First-principles data

PBE+D3 predicts that a neutral interstitial fluorine atom (F_i) in rhombohedral Sn4S7Se [R3m] (24-atom supercell, elemental reference states) (remark: doubtful: it includes the strain energy of another functional's geometry) has a formation energy of -1.3 eV. GGA-PBEsol predicts that rhombohedral Ta2BP [R-3m] has a density of states within about 0.2 eV of the Fermi level of 0.372 states/eV per atom and a mean Fermi velocity of 4.523 10⁵ m/s. MACE-MPA-0 (machine-learned potential) predicts that tetragonal Ca2HfRuO6 [I4/m] has a highest zone-centre vibration of the computed cell of 780.1 cm⁻¹. PW91 gives a (100)-oriented surface of wurtzite-derived MgGeN2 (5.5 Å thick layer) an ionization energy of 4.7 eV. RPBE gives BaPbTi2O6 [I4mm] (remark: doubtful: it includes the strain energy of another functional's geometry) an energy of mixing from PbTiO3 and BaTiO3 in the P4mm structure of 2.766 meV/atom. r²SCAN predicts that neutral antisite titanium on the tantalum sublattice (TiTa) in orthorhombic TiTaAl6 [Cmmm] (32-atom supercell, elemental reference states) has a formation energy of -0.3 eV. LDA predicts that a sheet of 3R-MoSSe (number of layers: 2) has a calculated band gap of 0.9 eV. Experimentally, MoSSe (P3m1) has an optical gap of 1.68 eV (film, 1 layer, photoluminescence). GGA-PBE gives HfZrAs3Se [Cmm2] (under +3% of biaxial strain in the (110) plane (on the ordered crystal's own axes)) a density of states within about 0.4 eV of the Fermi level of 0.222 states/eV per atom. r²SCAN0 predicts that a neutral Al vacancy in Cu2GaAlO4 [C2/m] (under +2.4% of biaxial strain in the (10-10) plane, 32-atom cell) has a calculated widest gap near the Fermi level of 0.899 eV, a calculated gap between filled and empty levels of 0.000 eV, a net spin moment of the cell of 3 μB and a largest spin moment on one atom of 0.344 μB. When undoped CuAl0.5Ga0.5O2 (alloy, R-3m) is measured, the band gap is 2.84 eV (optical absorption). EAM (force field) predicts that a (110)-oriented surface of Ni (4.9 Å thick layer) has a surface energy of 2.0 J/m². Experimentally, Ni (fcc, Fm-3m) has a mean surface energy of 2.27 J/m² (best value, extrapolated to 0 K). GGA-PBEsol predicts that neutral antisite bismuth on the tin sublattice (BiSn) in hexagonal Cu2SnBi [P-6m2] (supercell of 32 atoms) has a mean outward shift of the defect site's first shell of neighbours of 0.050 Å and a largest shift of a host atom of 0.051 Å. rev-vdW-DF2 predicts that the (110) surface of rock-salt YSb [Fm-3m] (13.0 Å film) has a work function of 4.2 eV. r²SCAN+D3(BJ)-ATM gives a (100)-oriented surface of orthorhombic Nb2MoN3 [Cmcm] (8.8 Å thick layer) (remark: doubtful: it includes the strain energy of another functional's geometry) a surface energy of 2.9 J/m². GGA-PBE gives In2CTe [R3m] a calculated band gap of 0.0 eV. SevenNet-0 (machine-learned potential) predicts that neutral antisite zirconium on the hafnium sublattice (ZrHf) (site 1 of 2) in orthorhombic Hf3ZrO8 [Pmm2] (24-atom supercell, elemental reference states) has a formation energy of 0.6 eV. revPBE gives Au substituting for Zn in Cd3ZnSe4 [P-43m] (1 in 4) a calculated widest gap near the Fermi level of 0.456 eV and a calculated gap between filled and empty levels of 0.000 eV. rigid-ion Morse (force field) predicts that a (0001)-oriented surface of hexagonal GeO2 (5.7 Å thick layer) has a surface energy of 2.3 J/m². GGA-PBEsol gives a (11-20)-oriented surface of AlB2-type CrB2 (5.9 Å thick layer) a magnetic moment of 0.1 μB per atom. GGA-PBE predicts that a (001)-oriented surface of B1 ZnO (6.5 Å thick layer) has an ionization energy of 5.1 eV. Measurements on ZnO (P63mc) find an ionisation energy of 7.82 eV (photothreshold). GGA-PBE gives a neutral selenium-site vacancy (VSe) in trigonal WMoS3Se [P3m1] (24-atom supercell, elemental reference states) (remark: doubtful: it includes the strain energy of another functional's geometry) a formation energy of 2.2 eV. GGA-PBE predicts that a sheet of GeSe has an ionization energy of 4.6 eV. GGA-PBEsol predicts that a (110)-oriented surface of chalcopyrite ZnSnSb2 (4.4 Å thick layer) has an electron affinity of 4.3 eV. PET-MAD-S 1.6 (machine-learned potential) gives monoclinic SnGe2N4 [Pm] an elastic Debye temperature of 450.9 K. GGA-PBE predicts that a neutral beryllium-site vacancy (VBe) (site 2 of 2) in orthorhombic Be3ZnO4 [Amm2] (32-atom supercell, elemental reference states) has a formation energy of 7.6 eV.